Simulation summary

Compound & Symmetry & Functional & Remark & Lattice constant a [Å] & Lattice constant b [Å] & c lattice constant [Å] & observed \\
\hline
orthorhombic GeS & Pnma & revPBE & it relaxed far from the starting structure & 16.545 & 3.613 & 4.850 & a = 10.47, b = 3.64, c = 4.3 Å (295 K, on the paper's own axes) \\
seligmannite PbCuAsS₃ & - & LAK & - & 7.743 & 8.400 & 9.211 & a = 7.634 Å (X-ray back-reflection, on the paper's own axes) \\